Simulation summary

Compound  Space group  System  measured  Method  Remark  Result
coesite (SiO2)  C2/c  -  SiO2 (P42/mnm): optical gap = 8.75 eV (single crystal, 290 K, optical absorption threshold)  evGW0@r2SCAN  -  theoretical E_g^dir 9.441 eV; median optical transition energy E_med 17.34 eV
Ge2Bi2Te5  P1  P1 order with 61% unlike pairs  Ge2Bi2Te5 (P-3m1): formation enthalpy = -210 kJ/mol, or -0.2418 eV/atom (powder, 298 K, EMF of concentration cells)  r2SCAN  -  heat of formation -0.11 eV atom⁻¹
Zn8S5Se2Te  P3m1  -0.75% biaxial strain in the (0001) plane  -  Stillinger-Weber (force field)  -  mean atomic volume 21.7 A^3/atom
PdNi8CuSn2  P3m1  -  -  MACE-MPA-0 (machine-learned potential)  -  lowest ω_opt(Γ) (< 0 if imaginary) 46.53 1/cm
BaSrHf2O6  R3m  -  -  HSE06  doubtful: it includes the strain energy of another functional's geometry  heat of formation -3.54 eV atom⁻¹
ZnCu₃O₄  Pm3̄n  -  -  BEEF-vdW  -  theoretical energy gap 0.00 eV
orthorhombic AgCNS  -  -  -  HSE06+BSE  -  refractive index n at 589 nm with electron-hole interaction 2.146
GaCoF₆  R3̄  -  -  BEEF-vdW  -  spin polarisation near the Fermi level -100 %; largest on-site spin moment 3.125 Bohr magnetons
Cs₂NaBi  P6₃/mmc  -  -  BEEF-vdW  doubtful: the result may have an error that comes from the set-up or the analysis; without LO-TO splitting  highest Γ-point phonon frequency 169 1/cm
Rb₂O₈IBr  I4̄m2  under 10 GPa  -  SG4  -  mean atomic volume 15.3 A^3/atom
fluorine  I4̄3m  -  -  rev-vdW-DF2  doubtful  reciprocal of the direction-averaged inverse hole effective mass 5.699 mₑ
SnWS₄  Pmma  -  -  PET-OMat-S (machine-learned potential)  without LO-TO splitting  highest Γ-point phonon frequency 436 1/cm